Computed values

When ordered Al$_{0.25}$In$_{0.75}$N [P$\bar{4}$3m, no. 215] is calculated with DFT-LDA (remark: doubtful), the direction-averaged optical dielectric constant is 9.921 and the zero-frequency electronic refractive index (directional average) is 3.150.
We ran DFT (PBEsol) on AlSb (+2.4% (111) biaxial strain) (remark: doubtful) and found that its direction-averaged optical dielectric constant is 12.55 and its zero-frequency electronic refractive index (directional average) is 3.543. In the lab, unstrained AlSb (F-43m) shows an electronic permittivity of 9.9 and a refractive index of 3.445 (at the band-gap energy).
We ran DFT (PBE) on SnSiO4 [I41md] (on the lattice of SnGeO4) (remark: doubtful) and found that its direction-averaged optical dielectric constant is 4.533 and its zero-frequency electronic refractive index (directional average) is 2.129.
We ran DFT (PBEsol) on chalcopyrite MgSiP2 [I-42d] (+1.6% uniaxial strain along [001], other dimensions held) (remark: doubtful) and found that its direction-averaged optical dielectric constant is 8.854 and its zero-frequency electronic refractive index (directional average) is 2.975. In experiments on unstrained MgSiP2 (I-42d), the electronic permittivity is 7.622 (single crystal, along c, ellipsometry).
When InAlPAs [Pmm2, no. 25] (external pressure of 2 GPa) is calculated with DFT (PBE) (remark: doubtful), the direction-averaged optical dielectric constant is 10.40.
We ran PBE+D3(BJ) on c-BP and found that its direction-averaged optical dielectric constant is 9.180, its zero-frequency electronic refractive index (directional average) is 3.030 and its optical birefringence (extraordinary minus ordinary) is 0.000. In experiments on it, the electronic permittivity is 8.2 (zinc-blende) and the refractive index is 3.
We ran DFT (PBEsol) on K$_{5}$CuSb$_{2}$ [R$\bar{3}$m, no. 166] (+2.4% (0001) biaxial strain, out-of-plane dimension fixed) (remark: doubtful) and found that its direction-averaged optical dielectric constant is 6.926 and its zero-frequency electronic refractive index (directional average) is 2.632.
When CdTe is calculated with DFT (PBEsol) (remark: doubtful), the direction-averaged optical dielectric constant is 9.521 and the zero-frequency electronic refractive index (directional average) is 3.086. When CdTe (F-43m) is measured, the electronic permittivity is 7.19 (sphalerite) and the refractive index is 2.6 (approximate).
When ZnSe (uniaxial [111] strain of +1%) is calculated with DFT (PBEsol) (remark: doubtful), the direction-averaged optical dielectric constant is 7.456 and the zero-frequency electronic refractive index (directional average) is 2.731. Measurements on unstrained ZnSe (cubic, F-43m) find an electronic permittivity of 5.9 and a refractive index of 2.6 (single crystal, at 633 nm).
When ordered Mg$_{0.5}$Zn$_{0.5}$Te [P$\bar{4}$m2, no. 115] (+3% (001) biaxial strain, out-of-plane dimension fixed) is calculated with DFT (PBEsol) (remark: doubtful), the direction-averaged optical dielectric constant is 7.263 and the zero-frequency electronic refractive index (directional average) is 2.695.
When PbZrO$_{2}$Se [P4/mmm, no. 123] is calculated with DFT (PBEsol) (remark: doubtful), the direction-averaged optical dielectric constant is 11.84 and the zero-frequency electronic refractive index (directional average) is 3.441.
We ran DFT (PBE) on ZnTe (uniaxial [110] strain of +3%) (remark: doubtful) and found that its direction-averaged optical dielectric constant is 9.252. Measurements on unstrained ZnTe (F-43m) find an electronic permittivity of 7.28.
We ran DFT-LDA on BaSrHfTiO6 [Pmm2] (-1.5% biaxial strain in the (001) plane) and found that its direction-averaged optical dielectric constant is 5.133 and its zero-frequency electronic refractive index (directional average) is 2.266.
We ran DFT (PBE) on spinel CdIn$_{2}$S$_{4}$ (remark: doubtful) and found that its direction-averaged optical dielectric constant is 7.279 and its zero-frequency electronic refractive index (directional average) is 2.698. Experiment gives it an electronic permittivity of 6.5 and a refractive index of 2.55.
We ran DFT (PBEsol) on ordered In$_{0.5}$Al$_{0.5}$N [P3m1, no. 156] (+2% (11$\bar{2}$0) biaxial strain, out-of-plane dimension fixed) (remark: doubtful) and found that its direction-averaged optical dielectric constant is 6.820.
We ran DFT (PBE) on wurtzite CdS [P63mc] (+1.5% biaxial strain in the (0001) plane, other dimensions held) (remark: doubtful) and found that its direction-averaged optical dielectric constant is 6.273 and its zero-frequency electronic refractive index (directional average) is 2.505. When unstrained CdS (P63mc) is measured, the electronic permittivity is 5.26 and the refractive index is 2.44 (single crystal, at 633 nm, light polarisation listed as parallel, [100] acoustic wave).
When MgHgZnS$_{3}$ [P3m1, no. 156] is calculated with DFT (PBEsol) (remark: doubtful), the direction-averaged optical dielectric constant is 6.603 and the zero-frequency electronic refractive index (directional average) is 2.570.
We ran DFT (PBE) on chalcopyrite AgAlTe$_{2}$ (+1.5% (001) biaxial strain) (remark: doubtful) and found that its direction-averaged optical dielectric constant is 8.829 and its zero-frequency electronic refractive index (directional average) is 2.971.
We ran DFT (PBEsol) on MgCd$_{2}$SeTe$_{2}$ [P3m1, no. 156] (remark: doubtful) and found that its direction-averaged optical dielectric constant is 7.516 and its zero-frequency electronic refractive index (directional average) is 2.741.
We ran DFT (PBE) on ZnSnO3 [R3c] (+3% biaxial strain in the (0001) plane, other dimensions held) (remark: doubtful) and found that its direction-averaged optical dielectric constant is 5.718 and its zero-frequency electronic refractive index (directional average) is 2.391.
We ran DFT (PBE) on rocksalt CaS and found that its direction-averaged optical dielectric constant is 4.990, its zero-frequency electronic refractive index (directional average) is 2.234 and its optical birefringence (extraordinary minus ordinary) is 0.000.
When ZrSSe [P$\bar{3}$m1, no. 164] (using the SnSSe cell parameters) is calculated with PBE+D3(BJ) (remark: doubtful), the direction-averaged optical dielectric constant is 11.61.
When BeLa$_{2}$Sb$_{2}$Te [P$\bar{6}$m2, no. 187] is calculated with DFT (PBE) (remark: doubtful), the direction-averaged optical dielectric constant is 9.629 and the zero-frequency electronic refractive index (directional average) is 3.103.
When CaMg$_{2}$PBi [P3m1, no. 156] is calculated with DFT (PBEsol) (remark: doubtful), the direction-averaged optical dielectric constant is 11.08.
When Ga$_{6}$PN$_{5}$ [P31m, no. 157] (+1.5% (0001) biaxial strain) is calculated with r2SCAN meta-GGA, the direction-averaged optical dielectric constant is 6.514.
When stishovite (SiO$_{2}$) (external pressure of 4 GPa) is calculated with PBE+D3, the direction-averaged optical dielectric constant is 3.431. As measured, SiO2 (phase not stated) at ambient pressure has an electronic permittivity of 2.3 (from n squared).
When YSc$_{2}$InN$_{4}$ [I$\bar{4}$m2, no. 119] (uniaxial [001] strain of -1%) is calculated with DFT (PBEsol) (remark: doubtful), the direction-averaged optical dielectric constant is 10.51 and the zero-frequency electronic refractive index (directional average) is 3.242.
When Zn$_{3}$S$_{2}$Se [P3m1, no. 156] (+2.4% (11$\bar{2}$0) biaxial strain, out-of-plane dimension fixed) is calculated with DFT (PBE) (remark: doubtful), the direction-averaged optical dielectric constant is 6.511 and the zero-frequency electronic refractive index (directional average) is 2.552.
When LaAgO$_{2}$ [P6$_{3}$/mmc, no. 194] (external pressure of 10 GPa) is calculated with DFT (PBE), the direction-averaged optical dielectric constant is 4.955, the zero-frequency electronic refractive index (directional average) is 2.226 and the optical birefringence (extraordinary minus ordinary) is -0.084.
We ran DFT-LDA on WMoS$_{2}$Se$_{2}$ [P$\bar{6}$m2, no. 187] (remark: doubtful) and found that its direction-averaged optical dielectric constant is 13.48.
When Rb2PdCl6 [Fm-3m] (on the lattice of Cs2PdCl6) is calculated with DFT (PBE), the direction-averaged optical dielectric constant is 2.982, the zero-frequency electronic refractive index (directional average) is 1.727 and the optical birefringence (extraordinary minus ordinary) is 0.000.
We ran DFT (PBE) on Ga2AlPAs2 [P3m1] (+2.4% uniaxial strain along [0001], other dimensions held) (remark: doubtful) and found that its direction-averaged optical dielectric constant is 11.94.